Calculations on BaMg2P2 (space group P-3m1) (on the lattice of BaCd2P2) with DFT (PBEsol) yield an avg. NN distance r$_{NN}$ of 2.747 Å and an average Mg-site bond length (4 nearest neighbors) of 2.632 Å.
With DFT (PBE), we obtain for VZrN (space group P4/nmm) a volume per atom of 12.9 Å³/atom.
With GW (G0W0@PBEsol), we obtain for Sr3MgO4 (space group Pm-3m) a calculated VBM–CBM gap of 3.63 eV.
With PET-OMat-S (machine-learned potential), we obtain for In$_{2}$PSb (space group R$\bar{3}$m) a lowest optical phonon frequency at Γ (imaginary shown as negative) of 60.29 cm^-1.
Calculations on cubic AlP (+1.5% shear strain between [001] and [110]) with PET-MAD-S 1.6+D3(BJ) (machine-learned potential) yield a κ$_{l}$,avg (300 K) of 122.8 W/m-K and a directionally averaged lattice thermal conductivity at 300 K without isotope scattering of 122.8 W/m-K. In experiments on unstrained AlP (zincblende, F-43m), the thermal conductivity is 0.9 W/(cm K).
With PET-OMat-S+D3(BJ) (machine-learned potential), we obtain for MgZn2SeTe2 (space group I-4m2) a volume per atom of 27.7 Å³/atom.
With PET-OMAD-S (machine-learned potential), we obtain for PbSrSe$_{2}$ (space group P4/mmm) a mixing energy relative to SrSe and PbSe in the Fm$\bar{3}$m structure of -9.184 meV atom⁻¹.
With PBE0@PBE, we obtain for zinc-blende BP (space group F-43m) (+1.6% uniaxial strain along [001]) a calculated direct band gap of 4.865 eV. In experiments on BP (F-43m), the smallest direct gap is 4.25 eV (film, photo- and electroreflectance).